First-principles data

* ordered Ge₀.₁₂₅Si₀.₈₇₅ [Cmm2]: r2SCANh calculated minimum direct band gap 0.993 eV
* intermetallic NiAuAl₂ [P3m1]: SevenNet-l3i5 (machine-learned potential) Hill-averaged shear modulus G_H 21.03 GPa, Hill Young's modulus E_H 59.85 GPa, second-order elastic constant C11 140.8 GPa, second-order elastic constant C12 114.2 GPa, second-order elastic constant C13 110.6 GPa, second-order elastic constant C33 243.6 GPa
* half-Heusler TiPtGe: HSE06 hybrid DFT (remark: doubtful: it includes the strain energy of another functional's geometry) formation energy from the elements -1.04 eV atom⁻¹
* Sn₂CSi₅ [P4̄2m]: TPSS formation energy from the elements 0.38 eV atom⁻¹
* magnesium scandium nitride MgSc₂N [R3̄m]: MACE-MPA-0 (machine-learned potential) Hill-averaged shear modulus G_H 42.13 GPa, Hill Young's modulus E_H 104.8 GPa, second-order elastic constant C11 164.7 GPa, second-order elastic constant C12 41.38 GPa, second-order elastic constant C13 18.33 GPa, second-order elastic constant C33 136.3 GPa
* ordered In₀.₄Al₀.₆N [R3m], (0001) biaxial strain, ε = -1%: HSE06 hybrid DFT calculated minimum direct band gap 2.063 eV
* intermetallic CaLaAuGa [F4̄3m]: HSE06 hybrid DFT mean atomic volume 25.9 A^3/atom
* intermetallic Nb₂Cu [Fmmm]: SevenNet-0 (machine-learned potential) (remark: without LO-TO splitting) highest-frequency Γ mode without LO–TO splitting 190 cm⁻¹
* Lu2BiSbO8 [C2]: r2SCAN meta-GGA static dielectric constant 17.0
* AuSbS₂ [Pm]: BEEF-vdW mean atomic volume 30.9 A^3/atom
* CuBiOTe [P4/nmm], uniaxial strain ε = -1.5% along [100]: GGA-PBEsol lowest optical phonon frequency at Γ (imaginary shown as negative) 49.91 cm⁻¹
* 4H-carborundum [P6₃mc], (101̄0) biaxial strain, ε = -1.5%: AM05 E(ε) − E(0) 8.042 meV atom⁻¹, avg. in-plane stress (+ = tension) -8.428 GPa
* Zn5SSe4 [R3m], -1.2% biaxial strain in the (11-20) plane: r2SCAN meta-GGA calculated band gap 1.91 eV; vs observed: ZnS0.2Se0.8 (P63mc): band gap = 2.84 eV (nanostructure, UV-vis absorption edge)
* silver lead iodide Ag₂PbI₄ [C2/m]: LAK (remark: doubtful: it includes the strain energy of another functional's geometry) formation energy from the elements -0.72 eV atom⁻¹
* BSiGeP [Cc]: HSE12 mean atomic volume 15.8 A^3/atom
* Ruddlesden-Popper distrontium titanate [I4/mmm], (110) biaxial strain, ε = +1%: r2SCAN meta-GGA perpendicular strain ε_⊥ along the (110) normal -0.623 %